Simulation summary

According to PBEsol+DMFT at 600 K with a fixed double counting, FeRuSi2 (#4) (double counting: fixed, bands: pbesol, kelvin: 600) has a smaller of the magnetic-ion shares of the valence and conduction band edge states in DMFT, taken as 0 when no gap exists or a wide band sets it of 0.00 %.
At the r2SCAN meta-GGA level, V4Mn2C5 (#166) shows a net magnetization of 0.00 μ_B/atom.
At the r2SCAN+rVV10 level, SeO2 (P42/mbc) shows an E_form of -0.75 eV/atom. In experiments on SeO2 (P42/mbc), the formation enthalpy is -225.4 kJ/mol (tetragonal, 298.15 K).
At the r2SCAN+rVV10 level, CdAlSbTe (#160) shows a K0 of 49 GPa.
According to r2SCAN+rVV10, HfP2Se6 (#163) has an E_form of -0.58 eV/atom.
According to r2SCAN meta-GGA, Ca3MnC (Pmmm) has a maximum local magnetic moment of 2.91 μ_B, a net magnetization of 0.00 T, a magnitude of the spin polarization at the Fermi level of 0.00 % and an energy of the lowest non-ferromagnetic order relative to the ferromagnetic state of -74 meV per magnetic atom.
According to r2SCAN meta-GGA, the (110) surface of MgAl2O4 (I-4) has a valence band maximum below the vacuum level of 6.93 eV.
According to the RPA on a second structure type (on r2SCAN's orbitals), KSrAs (#129) (type: half-Heusler) has a RPA relative energy of the half-Heusler phase of 25 meV/atom.
At the r2SCAN meta-GGA level, NiTi6N7 (P21/m) shows a G-modulus of 103 GPa and a Young's modulus of elasticity of 273 GPa.
According to r2SCAN meta-GGA, CuGa3O6 (C2/m) has a calculated bandgap energy of 0.87 eV.
According to r2SCAN meta-GGA, the (0 0 1) facet of BaCaCrF7 (#13) has a valence band maximum below the vacuum level of 5.38 eV.
At the HSE06 hybrid DFT level, Na4Cu2NiF10 (P-1) shows a calculated bandgap energy of 4.22 eV.
At the r2SCAN meta-GGA level, HgMnS2 (#33) shows a G-modulus of 16 GPa and a Young's modulus of elasticity of 45 GPa.
According to r2SCAN+U, Sr3Fe4O9 (Im-3) has a net magnetization of 0.16 μ_B/atom.
At the r2SCAN meta-GGA level, K3MoCr2H12 (#12) shows a volume of 12.2 A^3/atom.
At the r2SCAN+U+rVV10 level, CuCoO(AsO4) (P-1) shows a maximum local magnetic moment of 2.64 μ_B, a net magnetization of 0.27 T and an energy of the lowest non-ferromagnetic order relative to the ferromagnetic state of -72 meV per magnetic atom.
At the r2SCAN meta-GGA level, Ni3Pd (P63/mmc) shows a G-modulus of 70 GPa and a Young's modulus of elasticity of 189 GPa.
At the DFT (PBEsol) level, Co2Ni2PdAs (#63) shows a mass density of 9.61 g/cm³, an energy relative to competing phases of 64 meV/atom and a total DOS at the Fermi energy of 0.84 per eV per atom.
At the derived from AFQMC on cohesion (with the RPA's size correction) level, AuGaSe2 (#5) shows an electron correlation contribution to the cohesive energy of 1.62 eV/atom.
According to r2SCAN meta-GGA, Co2FeSi (#225) has an E_form of -0.42 eV/atom. As measured, it has a formation enthalpy of -154 kJ/mol (powder, 298 K, high-temperature direct synthesis calorimetry).
At the HSE06 hybrid DFT level, K8Sr2W4ReO20(AsO4) (#1) shows a net magnetization of 0.00 μ_B/atom.
At the r2SCAN meta-GGA level, SrV2O4Se2 (P1) shows a volume of 17.0 A^3/atom.
At the r2SCAN meta-GGA level, FeInO3 (#62) shows a net magnetization of 0.00 μ_B/atom.
According to r2SCAN meta-GGA, TiV2C2 (#71) has a mass density of 5.22 g/cm³, an energy relative to competing phases of 13 meV/atom, a cohesive energy per atom of 6.58 eV/atom and a total DOS at the Fermi energy of 0.36 per eV per atom.
At the r2SCAN+rVV10 level, LiCdBi (Pnma) shows a net magnetization of 0.00 μ_B/atom.
At the r2SCAN meta-GGA level, Ni4Si3 (I-43d) shows a volume of 11.8 A^3/atom.
According to r2SCAN meta-GGA, BaMnRuH6 (Cc) has a stabilization energy of the best altermagnetic state over the best non-altermagnetic state of -13.3 meV per magnetic atom.
According to r2SCAN+rVV10, Bi3S5 (#1) has a volume of 25.1 A^3/atom.
At the PET-MAD, harmonic, on a structure that the potential relaxed and DFT didn't level, Sr2Al2O5 (#2) shows a minimum optical mode frequency at Γ from a machine-learning force field (MLFF, imaginary modes negative) of 64 cm-1, a highest zone-centre mode wavenumber from an ML force field neglecting LO/TO splitting of 893 cm-1, a MLIP-predicted frequency of the softest cell-doubling mode (negative for an unstable mode) of 42 cm-1, a largest imaginary phonon frequency from a machine-learning potential (given as negative, 0 if none) of 0 cm-1, a phonon ω_max (MLIP) of 914 cm-1 and a MLIP-predicted mean phonon wavenumber of 381 cm-1.
According to r2SCAN meta-GGA, WNF (#185) has an E_form of -1.36 eV/atom.
According to DFT (PBEsol), Ti2Co3RhIn2 (P4/nmm) (remark: the magnetic order is undecided) has a maximum local magnetic moment of 0.80 μ_B, a net magnetization of 0.21 T, a magnitude of the spin polarization at the Fermi level of 69 % and an energy of the lowest non-ferromagnetic order relative to the ferromagnetic state of 3 meV per magnetic atom.
At the r2SCAN meta-GGA level, ScIr2 (#65) shows an E_form of -0.72 eV/atom. Experiment gives ScIr2 (Fd-3m) a formation enthalpy of -199 kJ/mol (by direct synthesis calorimetry).